DFT results

4H-Ag (space group P63/mmc) by PBEsol (remark: without LO-TO splitting) => ω_max(Γ) 180 cm⁻¹
K2HgSiSSe3 (space group Cm) by HSE06 => minimum optical phonon frequency ω_min at the Γ point (imaginary modes negative) 38.01 cm⁻¹
CdZn4O2Te3 (space group R3m) by r²SCAN => D(E) averaged from about 0.2 eV below to about 0.2 eV above EF 0.098 states/eV per atom
Sr2Mn2OTe2F2 (space group I4/mmm) by HSE06 (remark: without LO-TO splitting) => ω_max(Γ) 361 cm⁻¹
Li2Ta2SeS3 (space group P3m1) by r²SCAN => average electron effective mass 0.50 m_e
Ba2AgAuSb2 (space group Pc), -0.5% uniaxial strain along [100] by r²SCAN => minimum optical phonon frequency ω_min at the Γ point (imaginary modes negative) 44.05 cm⁻¹
BaCa (space group Pmmn), in the unit cell of BaSr by PBEsol (remark: doubtful) => resistivity ρ at 300 K 76.2 uOhm cm
Sc2GaP (space group Cmcm), biaxially strained by -1% in the (001) plane by MACE-MPA-0 (machine-learned potential) => minimum optical phonon frequency ω_min at the Γ point (imaginary modes negative) 78.26 cm⁻¹
TaFePtPd (space group I-4m2), biaxially strained by +2% in the (001) plane by rVV10+SOC => theoretical Eg 0.00 eV
ilmenite-type CaSnO3, biaxially strained by +1% in the (0001) plane by PET-OMAD-S (machine-learned potential) => ΔE vs. the undeformed cell 2.284 meV/atom, mean in-plane stress σ∥ (positive = tensile) 2.742 GPa
TiRu2AgAl2 (space group Cmmm) by PET-OMAD-S (machine-learned potential) => volume per atom 14.1 Å3/atom
Hg3MoN4 (space group Pmn21) by r²SCAN => direction-averaged hole mass mh (harmonic mean) 1.247 m_e
CdSnTeO6 (space group P312) by LAK => volume per atom 13.2 Å3/atom
Hf2ZrN (space group Immm) by HSE06 (remark: without LO-TO splitting) => ω_max(Γ) 570 cm⁻¹
NbAu (space group Cmme) by BLYP => volume per atom 18.9 Å3/atom
Cd4STe3 (space group Amm2) by r²SCAN (remark: without LO-TO splitting) => ω_max(Γ) 238 cm⁻¹
La2O3 (space group P-3m1), at 8 GPa by PBEsol => low-frequency dielectric constant 21.4; vs measured: La2O3 (P-3m1) at ambient pressure: static permittivity = 30 (approximate)
Mg2HgZn2Te5 (space group R3m) by PET-OMat-S (machine-learned potential) => volume per atom 32.9 Å3/atom
Cd2HgBe2Se5 (space group R3m), in the unit cell of Cd2HgBe2S5 by RS-DDH => theoretical Eg (direct) 1.709 eV
BaLaS2F (space group P4/nmm) by PET-MAD-S 1.6 (machine-learned potential) (remark: without LO-TO splitting) => ω_max(Γ) 368 cm⁻¹
Cs2PdH4 (space group I4/mmm) by PBEsol => theoretical Eg 2.47 eV
Mg4CoNiO6 (space group C2/m) by rigid-ion Morse (force field) => shear modulus (VRH average) 102.0 GPa, aggregate Young's modulus Y (VRH) 255.2 GPa, highest Gamma-point phonon wavenumber of the calculated cell 704.4 cm⁻¹, ΔE_mix vs. P-3m1 Mg2NiO3 and P-3m1 Mg2CoO3 0.225 meV/atom, Poisson's ratio (Voigt–Reuss–Hill average) 0.251, longitudinal wave speed cL in a polycrystal 8.218 km s⁻¹
skippenite (Bi2Se2Te), +1.5% (0001) biaxial strain, out-of-plane dimension fixed by HSE06+D3(BJ) => theoretical Eg 1.06 eV; vs measured: unstrained Bi2Se2Te (alloy, R-3m): band gap = 0.25 eV (ARPES at 10-80 K)
Cu2GeS2Se (space group Imm2), biaxially strained by -0.5% in the (001) plane by r²SCAN+D3(BJ)-ATM => volume per atom 19.0 Å3/atom
Al2CS (space group I-42d) by DD-r²SCANH => theoretical Eg 2.89 eV
Li2B2ZrO6 (space group R-3m) by HSE06 => formation energy from the elements -2.67 eV per atom
RbF2 (space group I4/mmm) by PBEsol => volume per atom 18.5 Å3/atom
AgCuZn2 (space group P63/mmc), in the unit cell of MgCuZn2 by PBEsol => D(E) averaged from about 0.2 eV below to about 0.2 eV above EF 0.363 states/eV per atom
RhCu2In (space group I-4m2) by vdW-DF2 => formation energy from the elements -0.05 eV per atom
Pb2Fe2OS2F2 (space group I4/mmm), -1% biaxial strain in the (001) plane by PBEsol => D(E) averaged from about 0.2 eV below to about 0.2 eV above EF 0.496 states/eV per atom, spin polarization ratio near the Fermi energy -32.62 %, largest local magnetic moment (spin contribution) 2.881 Bohr magnetons, ΔE vs. the undeformed cell 1.583 meV/atom, mean in-plane stress σ∥ (positive = tensile) -1.646 GPa
Ta2VCo2Mo (space group C2/m) by PBEsol => incompressibility 249 GPa
TaIrPtNi (space group I-4m2) by r²SCAN => volume per atom 14.3 Å3/atom